Computed values

| Compound | Symmetry | System | Theory | Result | experiment |
|---|---|---|---|---|---|
| rock-salt LaTe | Fm-3m | - | phonons alone in r²SCAN, at 300 K | electron mean free path λ at 300 K (r2SCAN) 5.0 nm | - |
| SrIr3Al2 | P6/mmm | - | DFT-r2SCAN | density ρ 11.28 g cm⁻³; decomposition energy (negative if stable) 105 meV per atom; E_coh 5.76 eV atom⁻¹; N(E_F) 0.54 per eV per atom | - |
| rhombohedral NaN3 | - | - | DFT-HSE06 | high-frequency dielectric constant 2.23; wavenumber of the lowest optical phonon at the Γ point 119 1/cm; highest zone-centre vibrational frequency including the LO shift 2327 1/cm | electronic permittivity = 2.2 |
| GaAs | - | - | DFT-r2SCAN | average volume per atom 22.8 Å3/atom | volume = 22.59 Å³/atom (diffraction) |
| ZrSeS | P3m1 | temperature: 300, bands: hse06, carriers: electrons, doping: 19 | derived from HSE06+D3 and from r²SCAN's bands fitted to HSE06's (with spin-orbit coupling) | calculated band gap including spin-orbit coupling 0.95 eV | ZrSeS (alloy, P-3m1): band gap = 1.32 eV (optical absorption) |
| Re4Os2PdC | P-6m2 | - | DFT-r2SCAN | enthalpy of formation -0.01 eV atom⁻¹ | - |
| SnBrF3 | P4/nmm | - | rev-vdW-DF2 | calculated band-gap energy 1.39 eV | - |
| ZrRuSb | F-43m | - | linear response in PBEsol | total EPC strength 0.77 | - |